In experiments on Pb4Ga4GeS12 (P-421c), the band gap is 2.35 eV (optical spectrum). Pb4Ga4GeS12 in P-421c (on the r2SCAN structure) was studied in DD-RSH-CAM with spin-orbit coupling, where its calculated band gap Eg equals 3.1 eV. Within HSE06, corrected for spin-orbit coupling, monoclinic lead oxide Pb₂O₃ in P2₁/c, no. 14 is found to have a calculated band gap Eg of 2.0 eV. When Tl2Hg3S4 (C2/c) is measured, the optical gap is 2.05 eV (at an unstated temperature). Within an optimally tuned hybrid with spin-orbit coupling, Tl2Hg3S4 in C2/c (on the r2SCAN+rVV10 structure) is found to have a calculated band gap Eg of 2.3 eV. When Pb5S2I6 (C2/m) is measured, the optical gap is 2.0 eV (approximate value, reflection spectra). Within r2SCAN, corrected for spin-orbit coupling, monoclinic Pb₅S₂I₆ in C2/m, no. 12 is found to have a calculated band gap Eg of 1.6 eV. In the lab, SnGeS3 (P21/c) shows a band gap of 2.23 eV. monoclinic SnGeS₃ in P2₁/c, no. 14 was studied in DFT-r2SCAN, where its calculated band gap Eg equals 2.0 eV. In experiments on Tl2S (R3), the band gap is 1.12 eV (anti-CdI2-type superstructure, optical absorption). Within HSE06, corrected for spin-orbit coupling, carlinite (Tl₂S) is found to have a calculated band gap Eg of 1.1 eV. In experiments on MgTa2O6 (P42/mnm), the band gap is 4.28 eV (absorption edge in optical transmission). Within HSE06, corrected for spin-orbit coupling, trirutile-type MgTa₂O₆ is found to have a calculated band gap Eg of 4.5 eV. Experiment gives BaSnO3 (Pm-3m) a band gap of 3.1 eV (perovskite). cubic BaSnO₃ in Pm-3m, no. 221 was studied in HSE06, corrected for spin-orbit coupling, where its calculated band gap Eg equals 2.6 eV. trirutile NiTa₂O₆ (r2SCAN+U relaxed structure) was studied in r2SCAN0, where its calculated band gap Eg equals 5.5 eV. When AgTe (Pnma) is measured, the band gap is 0.73 eV (orthorhombic). Within B3LYP, empressite (AgTe) (geometry from r2SCAN plus rVV10 nonlocal correlation) is found to have a calculated band gap Eg of 1.2 eV. When NiS (P63/mmc) is measured, the band gap is 0.15 eV (hexagonal NiAs-type, low-temperature phase, single crystal, optical reflectivity). Within LAK, alpha-NiS in P63/mmc is found to have a calculated band gap Eg of 1.3 eV. When ZnSb (Pbca) is measured, the band gap is 0.56 eV. Within QSGW with the vertex, orthorhombic ZnSb in Pbca, no. 61 (with r2SCAN cell and atomic positions) is found to have a calculated band gap Eg of 0.6 eV. In the lab, Cu2CdSnSe4 (I-42m) shows a band gap of 0.89 eV (tetragonal). stannite Cu₂CdSnSe₄ was studied in HSE06, corrected for spin-orbit coupling, where its calculated band gap Eg equals 0.6 eV. When Pb2(VO)3(SeO3)5 (orthorhombic) is measured, the band gap is 3.14 eV. orthorhombic Pb₂(VO)₃(SeO₃)₅ in Pnma, no. 62 was studied in r2SCAN+U, where its calculated band gap Eg equals 2.4 eV. When I (Cmce) is measured, the band gap is 1.3 eV. Within DFT-r2SCAN, orthorhombic I is found to have a calculated band gap Eg of 1.1 eV. As measured, CsCuS6 (P-1) has a band gap of 2.2 eV. Within HSE06 with spin-orbit coupling, triclinic cesium copper sulfide CsCuS₆ in P-1, no. 2 (geometry from r2SCAN plus rVV10 nonlocal correlation) is found to have a calculated band gap Eg of 1.9 eV. When LiInTe2 (I-42d) is measured, the band gap is 1.46 eV (chalcopyrite). Within vdW-DF3-opt2, chalcopyrite LiInTe₂ is found to have a calculated band gap Eg of 1.3 eV. Within r2SCANh, monoclinic TlAsSe₂ in P2₁/c, no. 14 (geometry from r2SCAN plus rVV10 nonlocal correlation) is found to have a calculated band gap Eg of 1.6 eV. In the lab, Li2WO4 (R-3) shows an optical gap of 3.5 eV (indirect-transition Tauc fit, Kubelka-Munk Tauc plot). Within HSE06+D3, rhombohedral lithium tungsten oxide Li₂WO₄ in R-3, no. 148 is found to have a calculated band gap Eg of 6.9 eV. K2AgIn3Se6 in C2/c (on the r2SCAN+rVV10 structure) was studied in TASK, where its calculated band gap Eg equals 2.5 eV. Measurements on MgSiP2 (I-42d) find a band gap of 2.34 eV (chalcopyrite, UV-vis-NIR transmittance). Within HISS, chalcopyrite MgSiP₂ (with r2SCAN cell and atomic positions) is found to have a calculated band gap Eg of 2.3 eV. Experimentally, BaCuTeF (P4/nmm) has a band gap of 2.3 eV. tetragonal BaCuTeF in P4/nmm, no. 129 (with r2SCAN cell and atomic positions) was studied in LC-ωPBE, where its calculated band gap Eg equals 6.2 eV. In experiments on BaZrS3 (Pnma), the band gap is 1.81 eV (distorted perovskite, ceramic, 300 K, photoluminescence). perovskite BaZrS₃ (geometry from r2SCAN plus rVV10 nonlocal correlation) was studied in PBEsol-1/2, where its calculated band gap Eg equals 2.2 eV. Within B3LYP, alpha-MgH₂ in P4₂/mnm, no. 136 (with r2SCAN cell and atomic positions) is found to have a calculated band gap Eg of 5.6 eV.